Computed values

When tetragonal RuCuAl3 [No. 107] is calculated with SevenNet-0 (machine-learned potential), the volume is 14.0 Å³/atom.
When tetragonal CaNiO2 [No. 123] (under 12 GPa) is calculated with LDA (VWN), the calculated band gap is 0.00 eV.
Experimentally, SiC (6H, P63mc) at ambient pressure has an electron mass of 0.61 m_e. We ran GFN1-xTB (tight binding) on 21R-SiC [No. 160] (under 8 GPa) and found that its electron effective mass is 0.58 m_e.
When NiGe [C2/m] is calculated with SCAN, the density of states within about 0.2 eV of the Fermi level is 0.371 states/eV per atom and the mean Fermi velocity is 5.986 10⁵ m/s.
We ran PBEsol on MoCo2NiSi5 [Cm] (+0.5% uniaxial strain along [001]) and found that its volume is 13.2 Å³/atom.
Experimentally, unstrained Se (P3221) has a smallest direct gap of 1.95 eV (at an unstated temperature). When trigonal Se [No. 152] (+4.5% axial strain in the [11-20] direction) is calculated with r2SCAN+D3(BJ), the calculated smallest direct gap is 1.353 eV.
We ran PBEsol+DMFT on orthorhombic ordered ScMn2Si0.5Ge0.5C [No. 38] (+2.25% [100]/[001] shear strain) and found that its calculated band gap is 0.00 eV.
We ran PBEsol on orthorhombic Ir5Ni [No. 38] (under 8 GPa) and found that its calculated band gap is 0.00 eV.
When rhombohedral ordered Hg0.5Zn0.5S0.5Se0.5 [No. 160] is calculated with PBEsol, the lowest optical phonon at the zone centre (negative if imaginary) is 32.30 cm⁻¹.
When orthorhombic ordered Ba0.25Ca0.75S [No. 65] is calculated with DD-PBE0, the calculated band gap is 3.52 eV.
When tetragonal Sr3TiSnO7 [No. 107] is calculated with r2SCAN+rVV10, the hole mass (harmonic mean over directions) is 1.443 m_e.
When Bi4Te4SeS [P2/m] is calculated with HSE06+D3, the volume is 32.1 Å³/atom.
When monoclinic PbCoF4 [No. 12] is calculated with SevenNet-0 (machine-learned potential), the volume is 15.9 Å³/atom.
We ran PBEsol on rhombohedral Sb4MnSe8 [No. 166] (under biaxial strain of +0.8% in the (0001) plane) and found that its magnetic moment is 0.29 μB/atom.
When tetragonal ordered Hf0.2Ti0.8N [No. 139] is calculated with PET-MAD-S 1.6 (machine-learned potential), the elastic constant C44 is 111.2 GPa, the Poisson's ratio (Hill average) is 0.249, the longitudinal speed of sound in a polycrystal is 7.767 km/s, the transverse speed of sound in a polycrystal is 4.492 km/s and the elastic Debye temperature is 687.9 K.
When rhombohedral LaLuCu2O6 [No. 155] (under 8 GPa) is calculated with optB88-vdW, the calculated band gap is 0.00 eV.
When BiS2 [C2/m] (at 2 GPa) is calculated with PBEsol, the hole mass (harmonic mean over directions) is 0.301 m_e.
When stannite Cu2HgSnSe4 [No. 121] (under biaxial strain of +2.4% in the (001) plane) is calculated with PBEsol, the energy relative to the unstrained cell is 4.727 meV/atom and the mean in-plane stress, positive in tension is 1.305 GPa.
We ran GLLB-SC on n-butane (C4H10) (under 2 GPa) (remark: doubtful) and found that its electron effective mass is 1.75 m_e.
When Fe7InN2 [Fm-3m] is calculated with LDA (remark: doubtful: it includes the strain energy of another functional's geometry), the formation energy is -0.23 eV/atom.
We ran HSE06 on rhombohedral Sc2BiSbO6 [No. 146] and found that its formation energy is -2.46 eV/atom.
We ran PBEsol0 on rhombohedral ordered Ba0.5Sr0.5SnCl6 [No. 166] and found that its calculated band gap is 4.39 eV.
When Ta2Mo8AlNi [P-1] is calculated with HSE06, the formation energy is 0.00 eV/atom.
We ran HSE06 on cubic Ni2Si [No. 225] (with the lattice vectors of Pd2Si) and found that its magnetic moment is 0.00 μB/atom.
We ran MACE-MPA-0 (machine-learned potential) on monoclinic V8CrMo [No. 12] and found that its volume is 13.4 Å³/atom.
When monoclinic TaNb10 [No. 12] is calculated with r2SCAN, the lattice constant a is 16.82 Å, the lattice constant b is 3.296 Å, the lattice constant c is 7.398 Å, the density is 9.322 g/cm³, the mean distance to the nearest neighbour is 2.848 Å and the β of the conventional cell is 105.3 °.
We ran PET-OMAD-S (machine-learned potential) on ZrTa3Ga2 [Fmm2] and found that its volume is 17.2 Å³/atom.
When MgCdSn4O6 [Pm] is calculated with GAM (remark: doubtful: it includes the strain energy of another functional's geometry), the formation energy is -1.20 eV/atom.
We ran r2SCAN+rVV10 on tetragonal V3NbFe2 [No. 123] (remark: doubtful) and found that its magnetic moment is 0.07 μB/atom.
When trigonal ordered MoS0.5Se1.5 [No. 156] (under biaxial strain of +3% in the (0001) plane, other dimensions fixed) is calculated with GFN1-xTB (tight binding) (remark: doubtful: it relaxed to a cell whose proportions differ from the given one's by over 8%), the calculated band gap is 0.48 eV.
When orthorhombic PdSnS [No. 29] is calculated with r2SCAN, the lattice constant a is 6.184 Å, the lattice constant b is 6.188 Å, the lattice constant c is 6.152 Å, the density is 7.255 g/cm³ and the mean distance to the nearest neighbour is 2.503 Å.
We ran AM05 on Ti2MnRh2NiGa2 [P-4m2] and found that its calculated band gap is 0.00 eV.